DFT results

Lu2N (space group I41/amd) | PET-OMat-S (machine-learned potential) | bulk modulus 90 GPa
MnNiPdSe6 (space group P312) | rev-vdW-DF2 (remark: not the ground state) | magnetic moment 0.30 μB per atom
Co2FeSi (space group Fm-3m), uniaxial strain ε = -2.4% along [001] | r²SCAN | density of states within about 0.2 eV of the Fermi level 0.194 states/eV per atom | mean Fermi velocity 8.346 10⁵ m/s | spin polarisation near the Fermi level 46.39 % | largest spin moment on one atom 3.122 μB | energy relative to the unstrained cell 4.878 meV/atom | uniaxial stress, positive in tension -5.966 GPa; vs experimental value: unstrained Co2FeSi (L2_1 full Heusler, Fm-3m): ordered moment 2.6 μB (for Fe, 300 K, XMCD at L2)
AlB2P2As (space group I-4m2), (100) plane strained biaxially by +3% | PET-OMat-S (machine-learned potential) | mean lattice thermal conductivity at 300 K 84.48 W/(m K) | lattice thermal conductivity across the c axis at 300 K 100.7 W/(m K) | mean lattice thermal conductivity at 300 K with a single isotope of each element 86.06 W/(m K)
PdNO2F6 (space group Cmmm), at 1.5 GPa | r²SCAN+D3(BJ) (remark: without LO-TO splitting) | highest zone-center phonon 2448 cm⁻¹
Mg5CdZn2O8 (space group P4/mmm) | PBEsol | lowest optical phonon at the zone centre (negative if imaginary) 72.98 cm⁻¹ | mean electronic relative permittivity 4.105 | long-wavelength refractive index (mean over directions) 2.026 | birefringence (extraordinary less ordinary index) -0.037
SiN2 (space group Pa-3), -2.4% biaxial strain in the (001) plane | r²SCAN | density 4.429 g/cm³ | mean distance to the nearest neighbour 1.588 Å | shortest distance from N to its first shell of neighbours 1.459 Å | longest distance from N to its first shell of neighbours 1.459 Å | strain normal to the (001) plane 0.906 %
Zr4InC2S (space group P-6m2) | SevenNet-0 (machine-learned potential) (remark: without LO-TO splitting) | highest zone-center phonon 433 cm⁻¹
ScHfO (space group P4/nmm) | HSE06 | density of states within about 0.2 eV of the Fermi level 0.497 states/eV per atom | shear modulus (Hill average) 78.79 GPa | Young's modulus (Hill average) 198.9 GPa | elastic constant C11 281.0 GPa | elastic constant C12 66.70 GPa | elastic constant C13 107.3 GPa
La3Zn2Ga (space group P4/mmm) | PBEsol | volume 25.2 Å³ per atom
B2CS (space group I-42d) | mTASK | calculated band gap 2.09 eV
Ga6N5As (space group P31m) | r²SCAN (remark: without LO-TO splitting) | highest zone-center phonon 656 cm⁻¹